Calculated properties

Q: What does DFT-PBEsol give for monoclinic Hg4MgZnSeTe5 in Cm?
A: The V/N is 32.0 Å³/atom.

Q: What does WC give for tetragonal CaPdCuP2 in I-4m2?
A: The V/N is 15.9 Å³/atom.

Experimentally, CsAuSe3 (C2/c) has a volume of 31.67 Å³/atom (diffraction).
Task: estimate the PET-OMAD-S (machine-learned potential) result for monoclinic CsAuSe3 in C2/c.
Answer: V/N 29.8 Å³/atom

Task: estimate the DFT (r2SCAN) result for hexagonal CsLuSe2 in P63/mmc.
Answer: V/N 31.2 Å³/atom

When unstrained ZrC (Fm-3m) is measured, the volume is 12.98 Å³/atom (298 K, diffraction).
Task: estimate the DFT (LDA) result for rock-salt ZrC in Fm-3m (under biaxial strain of +3% in the (110) plane).
Answer: V/N 13.1 Å³/atom

Task: estimate the DFT-PBEsol result for rhombohedral NaRuF6 in R-3 (under biaxial strain of +0.5% in the (0001) plane) (remark: doubtful: it relaxed to a cell whose proportions differ from the given one's by over 8%).
Answer: V/N 16.8 Å³/atom

Q: What does DFT (r2SCAN) give for tetragonal ordered Sr0.5Ca0.5S3 in P-4?
A: The V/N is 21.5 Å³/atom.

Q: What does PET-MAD-S 1.6+D3(BJ) (machine-learned potential) give for rhombohedral Li3MoO3F3 in R3 (under biaxial strain of +1% in the (0001) plane)?
A: The V/N is 10.2 Å³/atom.

Q: What does DFT (r2SCAN) give for tetragonal SnGeSeTe in P4mm (at a pressure of 3 GPa) (remark: doubtful: the cells may differ in a second way, such as a distortion that only some of them made, so their differences needn't come from the stated change)?
A: The V/N is 26.6 Å³/atom.

Task: estimate the DFT-PBEsol result for tetragonal LiAgGa2Te4 in I-42m.
Answer: V/N 29.3 Å³/atom

Q: What does DFT-PBEsol give for PdCuZn4 in C2/m?
A: The V/N is 13.3 Å³/atom.

Task: estimate the HSEsol+SOC result for monoclinic ordered Si0.5Ge0.375Sn0.125 in Pm.
Answer: V/N 22.3 Å³/atom

In experiments on unstrained WCo3 (P63/mmc), the volume is 11.69 Å³/atom (diffraction).
Task: estimate the DFT-PBEsol result for D019 WCo3 in P63/mmc (-1% biaxial strain in the (0001) plane).
Answer: V/N 11.0 Å³/atom

Task: estimate the MEAM (force field) result for β-CoAl.
Answer: V/N 11.7 Å³/atom

Task: estimate the r²SCAN+D3(BJ)-ATM result for tetragonal Sc2ZnIn in P4/mmm.
Answer: V/N 20.0 Å³/atom

Q: What does SevenNet-0 (machine-learned potential) give for tetragonal ZrW2B2 in I4/mmm?
A: The V/N is 13.5 Å³/atom.

Q: What does DFT-PBEsol give for orthorhombic TiZrGe in Pmm2?
A: The V/N is 17.8 Å³/atom.

Q: What does DFT (r2SCAN) give for rhombohedral SbCrF6 in R-3 (remark: doubtful: two programs disagree under PBEsol)?
A: The V/N is 14.4 Å³/atom.

Q: What does DFT-PBEsol give for MgTiZn6 in P4/mmm?
A: The V/N is 14.9 Å³/atom.

Q: What does DFT-PBEsol give for tetragonal TiCuAl2 in I-4m2?
A: The V/N is 14.5 Å³/atom.

Task: estimate the DFT (r2SCAN) result for trigonal Pt2Rh in P-3m1.
Answer: V/N 14.8 Å³/atom

Task: estimate the DFT-PBEsol result for monoclinic ordered MoSi0.5Ge0.5 in P2/m.
Answer: V/N 14.7 Å³/atom

Q: What does PET-OMat-S (machine-learned potential) give for orthorhombic Sr2MgAu in Amm2?
A: The V/N is 33.9 Å³/atom.

Q: What does hybrid DFT (HSE06) give for trigonal GaAlNP in P3m1 (uniaxially strained by +4.5% along [0001])?
A: The V/N is 15.8 Å³/atom.

Task: estimate the r²SCAN+rVV10 result for CoCu2Sn2 in P-6m2.
Answer: V/N 15.8 Å³/atom

Q: What does DFT (r2SCAN) give for monoclinic WAs2 in C2/m (uniaxially strained by +3% along [010])?
A: The V/N is 17.3 Å³/atom.

Q: What does DFT-PBEsol give for rhombohedral InNiF6 in R-3 (uniaxially strained by +1.5% along [0001]) (remark: doubtful)?
A: The V/N is 12.6 Å³/atom.

As measured, BaAg2Ge2 (I4/mmm) has a volume of 22.42 Å³/atom (diffraction).
Q: What does BEEF-vdW give for tetragonal BaAg2Ge2 in I4/mmm?
A: The V/N is 24.2 Å³/atom.

Q: What does vdW-DF2 give for tetragonal ScCo2Si2 in I4/mmm?
A: The V/N is 14.4 Å³/atom.

Task: estimate the rSCAN result for hexagonal NaAlAsH in P63mc (at a pressure of 12 GPa).
Answer: V/N 15.0 Å³/atom

Task: estimate the DFT (LDA) result for monoclinic Y4O4I3Br in Cm.
Answer: V/N 23.7 Å³/atom

Task: estimate the DFT-PBEsol result for trigonal Ga2AlN2P in P3m1.
Answer: V/N 13.7 Å³/atom